- ordered Sc₀.₅Al₀.₅N [C2/m]: r2SCAN meta-GGA (remark: without LO-TO splitting) highest optical phonon frequency at Γ 784 cm-1
- ordered Sn₀.₅Si₂Ge₁.₅C [R3m]: vdW-DF calculated Eg 0.00 eV
- GaAs [P63mc], on the lattice of InAs: PET-OMAD-S (machine-learned potential) G_Hill 27.77 GPa, Hill Young's modulus EH 57.10 GPa, elastic stiffness coefficient c11 58.63 GPa, elastic stiffness coefficient c12 3.57 GPa, elastic stiffness coefficient c13 -1.60 GPa, elastic stiffness coefficient c33 63.43 GPa; vs expt.: unstrained GaAs (F-43m): shear modulus = 46.6 GPa, Young's modulus = 117 GPa
- Al₄Sb₃Bi [Cm]: DFT (PBEsol) avg. NN distance at the Al site (4 neighbors) 2.689 Å
- ScCd2 [Fd-3m]: DFT (PBE) density of electronic states g(E) within roughly 0.2 eV on either side of the Fermi level 1.127 states/eV per atom
- La2MnSiO6 [P-1]: PW91 (remark: not the ground state; doubtful) electron effective mass m* 0.99 m0
- ordered Mg₀.₂₅Cd₀.₂₅Zn₀.₅O [Amm2], -2.4% biaxial strain in the (001) plane: PBEsol+D3 mean atomic volume 12.9 A^3/atom
- Ta₂CrN₃ [Immm]: WC net magnetic moment μ 0.44 Bohr magnetons per atom
- PbSi₄C₅ [R3m], -0.5% uniaxial strain along [0001]: GFN1-xTB (tight binding) calculated Eg 1.40 eV
- Fe3Co2Ni [P4/mmm], +3.6% shear strain between [100] and [001]: r2SCAN meta-GGA net magnetic moment μ 2.23 Bohr magnetons per atom
- HfWCN [R3m]: r2SCAN+rVV10 density of electronic states g(E) within roughly 0.2 eV on either side of the Fermi level 0.301 states/eV per atom, avg. Fermi velocity vF 6.619 10⁵ m/s
- Ga6SbAs5 [P3m1], +4.5% biaxial strain in the (11-20) plane, other dimensions held: DFT (PBEsol) strain energy per atom 43.39 meV atom⁻¹, average in-plane stress (σxx + σyy)/2 (tensile > 0) 5.890 GPa
- Hg6Si2O7 [C2/m], +2% biaxial strain in the (010) plane, other dimensions held: HSE06@PBE calculated minimum direct energy gap 2.367 eV
- CoNiCuAl₃ [Pm], -0.75% biaxial strain in the (010) plane: DFT (PBEsol) mean atomic volume 11.9 A^3/atom
- pyrochlore Y2Hf2O7 [Fd-3m], at 16 GPa: HSE06@PBE calculated Eg 4.69 eV
- TiSnTe₄ [P2/m], on the lattice of TiPtTe4: SCAN density of electronic states g(E) within roughly 0.2 eV on either side of the Fermi level 0.496 states/eV per atom
- strontium zirconium trioxide (SrZrO₃) [Cm]: HSE06@PBE calculated Eg 5.36 eV
- ordered CuI₀.₂₅Cl₀.₇₅ [P4̄3m], -1% biaxial strain in the (111) plane: GLLB-SC orientationally averaged effective hole mass (harmonic average) 0.728 m0
- ordered In₀.₇₅Ga₀.₂₅Se₀.₇₅S₀.₂₅ [P3m1], +2% biaxial strain in the (0001) plane: PET-MAD-S 1.6+D3(BJ) (machine-learned potential) mean atomic volume 28.1 A^3/atom
- MnCoNi₆ [P4/mmm], +1.6% biaxial strain in the (001) plane: DFT (PBEsol) lattice parameter a 3.540 Å, length of lattice vector c 6.879 Å, mass per unit volume 8.976 g/cm3, average nearest-neighbor distance 2.454 Å, smallest first-neighbour distance of nickel 2.440 Å, longest Ni bond length in the first coordination shell 2.503 Å
- GeAs2STe3 [R3m]: DFT-LDA G_Hill 28.18 GPa, Hill Young's modulus EH 70.69 GPa, elastic stiffness coefficient c11 106.4 GPa, elastic stiffness coefficient c12 34.44 GPa, elastic stiffness coefficient c13 31.01 GPa, elastic stiffness coefficient c33 52.62 GPa
- CoBN₂ [P3̄m1], at 8 GPa: rev-vdW-DF2 mean atomic volume 8.6 A^3/atom
- zirconium disulphide (ZrS₂), free-standing 2D crystal: DFT-LDA conduction band minimum below the vacuum level 5.53 eV
- ordered MnPS₁.₅Se₁.₅ [Cm], -1% biaxial strain in the (001) plane: rev-vdW-DF2 net magnetic moment μ 0.00 Bohr magnetons per atom
- titanium orthosilicate (TiSiO₄) [F4̄3m]: DFT (PBE) electron effective mass m* 3.70 m0
- tetragonal barium metatitanate [P4mm], +1.6% biaxial strain in the (100) plane: PBE+U (remark: doubtful) strain energy per atom 5.396 meV atom⁻¹, average in-plane stress (σxx + σyy)/2 (tensile > 0) 3.760 GPa
- Fe₂Pt₂PdNi [Cm]: DFT (PBE) (remark: doubtful: it includes the strain energy of another functional's geometry) ΔHf -0.12 eV per atom
- Bi₅Sb₃S₁₂ [Pm], on the lattice of Bi5Sb3Se12: PBE0@PBE calculated minimum direct energy gap 2.604 eV
- Ti₃Ag [Pm3̄m]: DFT (PBEsol) calculated Eg 0.00 eV
- defect chalcopyrite zinc aluminum selenide: DFT (PBE) mass per unit volume 4.154 g/cm3, average nearest-neighbor distance 2.435 Å, lattice parameter a 5.629 Å, length of lattice vector c 10.98 Å, avg. NN distance at the Al site (4 neighbors) 2.425 Å; vs expt.: density = 4.37 g/cm³ (direct experimental density, not x-ray), a = 5.556, c = 10.89 Å (powder X-ray diffraction)
- ordered Hg₀.₅Zn₀.₅Se₀.₅Te₀.₅ [R3m]: HSE06 hybrid DFT calculated Eg 0.64 eV
- Ba₂CuMoSe₆ [I4/m]: PET-OMat-S (machine-learned potential) elastic stiffness coefficient c44 7.68 GPa, Poisson's ratio from the Hill-averaged bulk and shear moduli 0.342, longitudinal sound velocity vl (polycrystalline) 3.409 km s⁻¹, speed of sound (shear waves, polycrystal) 1.673 km s⁻¹, θD from the mean sound velocity 187.2 K